cubic CdSe [#216] by r2SCAN+D3(BJ) → formation energy per atom -0.73 eV atom⁻¹ [measured: CdSe (α, P63mc): formation enthalpy -136.4 kJ/mol (298.15 K, emf)]
NiCo6In [P4/mmm] by PBEsol → formation energy per atom 0.12 eV atom⁻¹
Pb<sub>2</sub>ZrTiO<sub>6</sub> [#25] by r2SCAN+rVV10 (remark: doubtful: it includes the strain energy of another functional's geometry) → formation energy per atom -2.72 eV atom⁻¹
Mg4SSe3 [Amm2] by PBEsol → formation energy per atom -1.26 eV atom⁻¹
Co<sub>5</sub>Ni<sub>7</sub> [#65] by MACE-MPA-0 (machine-learned potential) → formation energy per atom 0.00 eV atom⁻¹
BaPbAl<sub>4</sub>O<sub>8</sub> [#6] by LDA (remark: doubtful: it includes the strain energy of another functional's geometry) → formation energy per atom -3.13 eV atom⁻¹
CaHfN<sub>2</sub> [#129] by LDA (remark: doubtful: it includes the strain energy of another functional's geometry) → formation energy per atom -1.78 eV atom⁻¹
B<sub>2</sub>O<sub>3</sub>-I, started as P3121 by PBEsol → formation energy per atom -2.45 eV atom⁻¹ [measured: formation enthalpy -1273.5 kJ/mol, or -2.6398 eV/atom (hexagonal, 298 K)]
NbC [#187] by r²SCAN → formation energy per atom -0.26 eV atom⁻¹ [measured: NbC (Fm-3m): formation enthalpy -141 kJ/mol]
Hf<sub>2</sub>Mo<sub>2</sub>TiO<sub>10</sub> [#160] by MS1 (remark: doubtful: it includes the strain energy of another functional's geometry) → formation energy per atom -2.75 eV atom⁻¹
MgAl<sub>2</sub>S<sub>4</sub> [#166] by PBEsol (remark: doubtful: it includes the strain energy of another functional's geometry) → formation energy per atom -1.19 eV atom⁻¹
ZrPd2In [P4/mmm] by r2SCAN+SOC → formation energy per atom -0.65 eV atom⁻¹
YNi<sub>2</sub>P<sub>2</sub> [#129] by SevenNet-l3i5 (machine-learned potential) → formation energy per atom -1.03 eV atom⁻¹
HfTiZr2Te8 [C2] by rev-vdW-DF2 → formation energy per atom -0.82 eV atom⁻¹
Cu<sub>2</sub>Au<sub>6</sub>In [#71] by r²SCAN → formation energy per atom -0.06 eV atom⁻¹
Sr<sub>2</sub>CrNbO<sub>6</sub> [#12], spins ferromagnetic by PBEsol → formation energy per atom -2.87 eV atom⁻¹
GaAl<sub>5</sub>P<sub>4</sub>Sb<sub>2</sub> [#8] by r²SCAN → formation energy per atom -0.49 eV atom⁻¹
MgZnMo<sub>2</sub>P<sub>4</sub> [#164] by AM05 → formation energy per atom -0.45 eV atom⁻¹
ZrV<sub>2</sub>S [#63] by PET-OMat-S (machine-learned potential) → formation energy per atom -0.69 eV atom⁻¹
Li<sub>6</sub>AsBi [#187] by RPA@r2SCAN (remark: doubtful: it includes the strain energy of another functional's geometry) → formation energy per atom -0.71 eV atom⁻¹
Pd<sub>2</sub>AuCuSn<sub>4</sub> [#164] by AM05 → formation energy per atom -0.36 eV atom⁻¹
Pt<sub>16</sub>BiAs [#12] by HSE06 → formation energy per atom -0.07 eV atom⁻¹
CuGa<sub>2</sub>S<sub>4</sub> [#164] by r2SCAN+rVV10 → formation energy per atom -0.68 eV atom⁻¹
SbGaO<sub>3</sub> [#8] by RPA@r2SCAN → formation energy per atom -1.70 eV atom⁻¹
CaZnPH [#186] by LDA → formation energy per atom -0.81 eV atom⁻¹
Cu<sub>8</sub>InSn<sub>2</sub> [#12] by HSE06 → formation energy per atom 0.01 eV atom⁻¹
TiV<sub>2</sub>C<sub>2</sub> [#166] by PET-OMAD-S (machine-learned potential) → formation energy per atom -0.70 eV atom⁻¹
RbAg<sub>3</sub>S<sub>2</sub> [#12] by r²SCAN → formation energy per atom -0.50 eV atom⁻¹
Cs<sub>2</sub>CdSnTeSe<sub>3</sub> [#36] by LDA (remark: doubtful: it includes the strain energy of another functional's geometry) → formation energy per atom -0.76 eV atom⁻¹
Ba2RuPdZn [Imm2] by SOGGA11 → formation energy per atom -0.05 eV atom⁻¹
Ta3NbRu3Co [Amm2] by PBEsol → formation energy per atom -0.24 eV atom⁻¹
MgAl2Se2Te2 [C2] by r²SCAN → formation energy per atom -0.93 eV atom⁻¹